Calculated properties

Experimentally, K2SO4 (Pnma) has a = 7.489, b = 5.763, c = 10.073 Å (powder XRD, on the paper's own axes). Within r²SCAN+rVV10, potassium sulphate [Pnma, orthorhombic] is found to have a length of lattice vector a of 7.399 Å, a b of 5.678 Å and a unit-cell parameter c of 9.939 Å.
Experiment gives Sb5O7I (P21/c) an optical gap of 3.3 eV (2MC, single crystal, 298 K, optical absorption edge). Within B3LYP, Sb5O7I [P2_1/c, monoclinic] (r2SCAN+rVV10 optimized structure) is found to have a calculated direct gap Eg^dir of 3.99 eV.
Measurements on Ni3Al (Pm-3m) find a saturation moment per atom of 0.0563 μB (magnetization measurement). γ′-Ni3Al [Pm-3m] was studied in DFT-PBE, where its magnetic moment equals 0.18 Bohr magnetons per atom.
In experiments on LiCdP (F-43m), the band gap is 1.3 eV (half-Heusler). Within r²SCAN0, half-Heusler LiCdP (geometry: r2SCAN) is found to have a calculated direct gap Eg^dir of 2.28 eV.
Experimentally, Sr(NO3)2 (Pa-3) has a formation enthalpy of -978.2 kJ/mol (298 K). Within revPBE, Sr(NO3)2 [Pa-3] is found to have a formation energy of -0.96 eV/atom.
Experimentally, CdIn2S4 (Fd-3m) has a band gap of 2.3 eV (thiospinel, powder, UV-vis/NIR diffuse reflectance). Within BLYP, cubic cadmium indium sulfide is found to have a calculated E_gap of 0.61 eV.
When MgTa2O6 (P42/mnm) is measured, the refractive index is 2.07 (in the basal plane, direct focusing in a polarizing microscope). Within r²SCANh, trirutile magnesium tantalate (remark: of the electrons alone, at long wavelengths) is found to have a n of 2.11 and a birefringence of 0.0943.
In experiments on Cd4As2Br3 (Pa-3), a = 12.625 Å (150 K, diffraction). Cd4As2Br3 [Pa-3, cubic] was studied in r²SCAN+D3, where its length of lattice vector a equals 12.634 Å.
θ-Fe4Al13 [C2/m, monoclinic] was studied in revPBE+D3, where its m_spin(Fe) equals 0.00 Bohr magnetons.
Within r²SCAN+rVV10, HfB2O5 [P21/c] is found to have a formation energy of -3.10 eV/atom.
Measurements on Bi2Hg3S2Cl8 (C2/m) find a = 12.938, b = 7.383, c = 9.261 Å (on the paper's own axes). Within hybrid DFT (HSE06), Bi2Hg3S2Cl8 [C2/m, monoclinic] is found to have a length of lattice vector a of 13.142 Å, a b of 7.557 Å, a unit-cell parameter c of 9.466 Å and a beta of 117.00 degrees.
Sr(OH)2 [Pnma] was studied in hybrid DFT (HSE06), where its calculated direct gap Eg^dir equals 6.00 eV.